DFT-PBEsol run on magnesium oxide in P4₂/mnm, keeping the ZnO lattice finished: single-crystal elastic constant C33 = 211.3 GPa, single-crystal elastic constant C44 = 41.33 GPa, polycrystalline Poisson's ratio ν (Hill average) = 0.360, longitudinal acoustic velocity (polycrystalline average) = 7.776 km/s, v_t (polycrystal) = 3.632 km/s, Debye temperature Θ_D from the average sound velocity = 527.1 K [observed: unstrained MgO (Fm-3m): Poisson's ratio 0.18 (295 K, Voigt-Reuss-Hill average of measured elastic constants); unstrained MgO (periclase, Fm-3m): longitudinal speed of sound 9.661 km/s (polycrystal, 298 K, ultrasonic interferometry), Debye temperature 946 K (single crystal); unstrained MgO (rock salt, Fm-3m): transverse speed of sound 6.04 km/s (polycrystal)]
revPBE run on CdMgSSe in Pmm2 finished: formation energy = -0.99 eV atom⁻¹
DFT-PBEsol run on Zn₈CdMgO₁₀ in P3m1, under uniaxial strain of +2% in the [11̄00] direction finished: strain energy = 1.598 meV/atom, uniaxial stress (+ tensile, − compressive) = 2.182 GPa
DFT-PBEsol run on NaRbH₂O₂ in Pm finished: minimum optical phonon frequency ω_min at the Γ point (imaginary modes negative) = -167.2 cm^-1, one-third of the trace of the high-frequency dielectric tensor = 2.331
DFT (LDA) run on copper(I) iodide-V finished: volume = 24.2 Å^3/atom [observed: CuI (F-43m): volume 29.08 Å³/atom (diffraction)]
DFT-PBEsol run on Sn3Bi2 in P-3m1, on the lattice of Pb3Bi2 (remark: doubtful) finished: density of electronic states g(E) within roughly 0.2 eV on either side of the Fermi level = 0.426 states/eV per atom
DFT-PBE run on Co₂PdMn in P4mm, under uniaxial strain of +0.75% in the [001] direction finished: density of electronic states g(E) within roughly 0.2 eV on either side of the Fermi level = 1.212 states/eV per atom, spin polarisation of the electronic states near the Fermi level = -26.97 %, maximum atom-resolved spin moment = 3.412 μB, strain energy = 0.161 meV/atom, uniaxial stress (+ tensile, − compressive) = 0.463 GPa
SevenNet-0 (machine-learned potential) run on Zr3VC4 in Pm-3m finished: bulk modulus K = 246 GPa